Computed values

optB88-vdW gives antimony pentafluoride (P6₃/mmc) a calculated lowest direct bandgap of 3.348 eV.

LDA predicts that Ga₃Al₂Sb₅ (R3m) (+3% uniaxial strain along [1-100], other dimensions held) has an elastic strain energy of 8.054 meV/atom and a uniaxial stress (+ tensile, − compressive) of 2.987 GPa.

MACE-MPA-0 (machine-learned potential) predicts that zinc-blende AlP (F-43m) (-0.8% biaxial strain in the (111) plane) has a volume of 20.4 Å3/atom.

LDA predicts that Ti₂TaMoCo₈ (P3m1) has a calculated VBM–CBM gap of 0.00 eV.

PET-OMAD-S (machine-learned potential) gives Li₂PbNBi (P4mm) a volume of 19.0 Å3/atom.

PET-OMAD-S (machine-learned potential) gives MgZnW₂O₈ (P2) a compression modulus of 146 GPa.

PBEsol gives GePbCSn (P3m1) a DOS near EF (about ±0.2 eV) of 0.318 states/eV per atom.

PBEsol gives TaNbAsP (Imm2) a longest Nb–neighbour distance in the first coordination sphere of 2.585 angstrom.

rev-vdW-DF2 predicts that CuCdSnO₃ (P4mm) has a calculated VBM–CBM gap of 0.00 eV.

r²SCAN+D3(BJ) gives K₂NaAsCl₆ (Fm-3m) (at 1 GPa) a volume of 25.7 Å3/atom.

PBEsol predicts that Li2RhGaO4 (P-3m1) has a theoretical density of 4.635 g/cm^3, a mean nearest-neighbour (NN) spacing of 1.829 angstrom, an a of 3.059 angstrom, a lattice parameter c of 11.08 angstrom and an average distance from the Ga site to its 6 nearest neighbors of 2.032 angstrom.

PBEsol gives CuCdS₂ (C2/m) (on the lattice of CuZnS2) a mean nearest-neighbour (NN) spacing of 2.273 angstrom and an average distance from the Cd site to its 6 nearest neighbors of 2.594 angstrom.

r²SCAN gives Li2ScFeF7 (Imma) a highest spin magnetic moment among all atomic sites of 3.690 μB.

PBE predicts that rocksalt indium nitride (Fm-3m) has a compression modulus of 160 GPa. Experimentally, InN (Fm-3m) has a bulk modulus of 170 GPa.

r²SCAN gives rubidium tetrafluoroferrate(III) (P4/mmm) (+1% biaxial strain in the (001) plane) a volume of 16.3 Å3/atom. Measurements on unstrained RbFeF4 (Pbcm) find a volume of 15.30 Å³/atom (diffraction).

PBE+U gives TaVO₅ (Pnma) an a of 12.05 angstrom, a b-axis lattice constant of 5.614 angstrom and a lattice parameter c of 7.059 angstrom. Experimentally, it has a = 11.86, b = 5.516, c = 6.928 Å (diffraction, on the paper's own axes).

PBEsol predicts that AgZn₃SbO₆ (R-3c) has a volume of 12.4 Å3/atom.

PBE predicts that Fe₂AlB₂ (Cmmm) (-1.6% biaxial strain in the (001) plane) has a total magnetic moment per atom of 0.54 Bohr magnetons per atom. As measured, Fe2AlB2 (Cmmm) has a net moment of 0.48 μB/atom (at 2 K, by magnetometry, on a single crystal).

PBEsol predicts that Ga₃AlN₃P (P3m1) (+4.5% shear strain between [11-20] and [1-100]) has a DOS near EF (about ±0.4 eV) of 0.065 states/eV per atom, an elastic strain energy of 6.487 meV/atom and a shear component of the stress tensor of 3.656 GPa.

LDA gives NiW (P4/mmm) a volume of 12.7 Å3/atom.

MACE-MPA-0 (machine-learned potential) predicts that ScPb₂TaO₆ (Pmm2) (-1% uniaxial strain along [001]) has an elastic strain energy of 0.348 meV/atom and a uniaxial stress (+ tensile, − compressive) of -0.825 GPa.

PBE+U predicts that Gd6Pd7Au (R-3) has a ΔEf of -0.84 eV/atom.

PET-MAD-S 1.6 (machine-learned potential) predicts that Ni3O4 (Fd-3m) has a volume of 9.2 Å3/atom.

vdW-DF gives B₂NP (P-6m2) (remark: doubtful: the gap is so narrow that the bands may be inverted) an average electron effective mass of 0.07 mₑ.